DFT results

PBE gives tetragonal Mg2CuZnS4 (P4mm, #99) a formation energy from the elements of -0.82 eV/atom.

PBE predicts that Li5GeP3 (C2/c) has a theoretical band gap of 0.00 eV.

Experiment gives Li2PdO2 (Immm) a volume of 10.41 Å³/atom (diffraction). r2SCAN gives orthorhombic Li2PdO2 (Immm, #71) a volume of 10.3 Å³ per atom.

MACE-MPA-0 (machine-learned potential) gives tetragonal Ca2SrPBi (P4/mmm, #123) a lowest optical phonon frequency at Γ (imaginary shown as negative) of -26.85 cm⁻¹.

r2SCAN+D3(BJ) predicts that hexagonal bismuth telluride chloride (BiTeCl) (P63mc, #186) has an orientationally averaged effective hole mass (harmonic average) of 0.816 mₑ.

rev-vdW-DF2 predicts that hexagonal zinc tin nitride (ZnSnN2) (P-6m2, #187) has a volume of 13.5 Å³ per atom.

PBEsol+D3 predicts that GeSi3C6 (Cm) (+2% biaxial strain in the (001) plane) has an electronic density of states near the Fermi level (within about 0.2 eV) of 0.154 states/eV per atom.

PBEsol predicts that trigonal ScHfZr3AlN2 (P3m1, #156) has a total DOS at the Fermi energy of 0.663 states/eV per atom.